When HfZr2O6 (I4/mmm, #139) (at 3 gigapascals) is calculated with GGA-PBEsol, the relative volume change is -1.114 %. When melilite-type Ca2CoSi2O7 (ferromagnetic) is calculated with GGA-PBE, the magnetic moment per atom is 0.25 μB/atom. When barium indium oxide (Ima2, #46) (-1.5% [100] uniaxial strain) is calculated with HSE06@PBE, the theoretical Eg is 2.32 eV. When Ba2In2O5 (Ima2) is measured, the optical gap is 2.94 eV (at an unstated temperature, by diffuse reflectance spectroscopy, on a polycrystal). We ran PBE0@PBE on LaLuTaNbO8 (P2, #3) (biaxially strained by -1% in the (010) plane) and found that its theoretical Eg is 6.23 eV.